cubic NbNiSn (F-43m) / TM / volume 17.5 Å³/atom
orthorhombic V2NiSi2 (Immm) / r2SCAN+rVV10 / volume 12.4 Å³/atom
orthorhombic Ti4Bi2Sb5As (Amm2) / r²SCAN / volume 21.7 Å³/atom
monoclinic Cu2Ga2SeS3 (C2) / LDA / volume 18.8 Å³/atom
rhombohedral CuSnTe2 (R-3m) / r²SCAN / volume 25.4 Å³/atom
monoclinic B2Al2NP3 (C2) / PET-OMAD-S (machine-learned potential) / volume 13.2 Å³/atom
trigonal TiSiC2 (P3m1), at 3 GPa / N12 / volume 11.0 Å³/atom
monoclinic Ba2LaNbO6 (C2/m) / AM05 / volume 16.0 Å³/atom [expt.: volume = 15.61 Å³/atom (300 K, diffraction)]
chalcopyrite ZnGeP2 (I-42d), +1% biaxial strain in the (110) plane / vdW-DF2 / volume 22.5 Å³/atom [expt.: unstrained ZnGeP2 (I-42d): volume = 20.05 Å³/atom (diffraction)]
tetragonal Zr2Sn (I4/mmm) / r²SCAN / volume 22.5 Å³/atom
Ti6Nb2VZn3 (Cmmm), +2.4% biaxial strain in the (001) plane / PET-OMat-S (machine-learned potential) / volume 16.5 Å³/atom
rhombohedral Ag3InSnBi (R3) / r²SCAN / volume 22.7 Å³/atom
monoclinic Sr2Pd2Mn2Si3Ge (C2) / r²SCAN (remark: doubtful) / volume 19.0 Å³/atom
trigonal In2Ga2STe3 (P3m1), -3% biaxial strain in the (0001) plane / HSE06+D3(BJ) / volume 27.7 Å³/atom
HfZr3Pd6Ag2 (I4mm) / r²SCAN / volume 17.5 Å³/atom
orthorhombic Ca2CdCuGa6 (C222) / vdW-DF3-opt2 / volume 19.4 Å³/atom